Computed values

At the an independent-particle absorption spectrum (r2SCAN, shifted to HSE06's gap) level, 2H-molybdenum disulphide in No. 194 shows an ion-clamped dielectric constant within the independent-particle approximation (IPA) of 12.11, a spread of the absorption onset energy E_onset between polarisations of 0.68 eV, an absorption coefficient at 1310 nm of 0.00 per μm, a birefringence value (Δn) at λ = 1310 nm of 0.802, a real part of the complex refractive index at 1310 nm of 3.57 and a calculated offset of the absorption edge above Eg of 0.76 eV. Experiment gives it an electronic permittivity of 15.2 (2H, in the basal plane, 298 K, Lorentz oscillator reflectance fit), a size of the birefringence of 1.34 (layered, uniaxial, at 1550 nm, optically negative, spectroscopic ellipsometry) and a refractive index of 4.7 (hexagonal, at 589 nm, single value for anisotropic crystal).
At the r2SCAN+rVV10 with independent particles and HSE06's gap level, LiGe2N3 in Cmc21 shows an ion-clamped dielectric constant within the independent-particle approximation (IPA) of 4.52, a constringence of 33.3, a spread of the absorption onset energy E_onset between polarisations of 0.35 eV and an absorption coefficient at 589 nm of 0.00 per μm.
According to r2SCAN+rVV10 with independent particles and r2SCAN+rVV10's gap, Al1 H1 Si1 Sr1 in No. 156 has an ion-clamped dielectric constant within the independent-particle approximation (IPA) of 11.87 and a spread of the absorption onset energy E_onset between polarisations of 0.00 eV.
At the r2SCAN+rVV10 with independent particles and r2SCAN+rVV10's gap level, As2 Li4 Sr1 in No. 166 shows an ion-clamped dielectric constant within the independent-particle approximation (IPA) of 7.58 and a spread of the absorption onset energy E_onset between polarisations of 0.14 eV.
According to r2SCAN with independent particles and HSE06's gap, orthorhombic tin(II) fluoride has an ion-clamped dielectric constant within the independent-particle approximation (IPA) of 3.26, a constringence of 20.8, a spread of the absorption onset energy E_onset between polarisations of 0.01 eV, a photovoltaic efficiency limit for an absorber thickness of 500 nm of 0.0 % and an absorption coefficient at 589 nm of 0.00 per μm.
At the r2SCAN with independent particles and G0W0's gap level, YP5 in P21/m shows an ion-clamped dielectric constant within the independent-particle approximation (IPA) of 10.77, a spread of the absorption onset energy E_onset between polarisations of 0.37 eV and a photovoltaic efficiency limit for an absorber thickness of 500 nm of 13.6 %.
At the r2SCAN with independent particles and HSE06's gap level, F3 S1 Sb1 Sn1 in No. 1 shows an ion-clamped dielectric constant within the independent-particle approximation (IPA) of 4.29, a constringence of 14.6, a spread of the absorption onset energy E_onset between polarisations of 0.55 eV, a photovoltaic efficiency limit for an absorber thickness of 500 nm of 1.1 % and an absorption coefficient at 589 nm of 0.00 per μm.
At the an independent-particle absorption spectrum (r2SCAN, shifted to HSE06's gap) level, gamma-GaSe in R3m shows an ion-clamped dielectric constant within the independent-particle approximation (IPA) of 6.79, a zero-frequency birefringence at the independent-particle level of 0.089, an index of refraction n(λ → ∞) at the independent-particle level of 2.61, a spread of the absorption onset energy E_onset between polarisations of 1.12 eV and a calculated offset of the absorption edge above Eg of 0.27 eV. As measured, GaSe (P-6m2) has a size of the birefringence of 0.34. As measured, GaSe (phase not stated) has an electronic permittivity of 7 (single crystal, optical dielectric constant) and a refractive index of 2.75 (single crystal, at 1547 nm).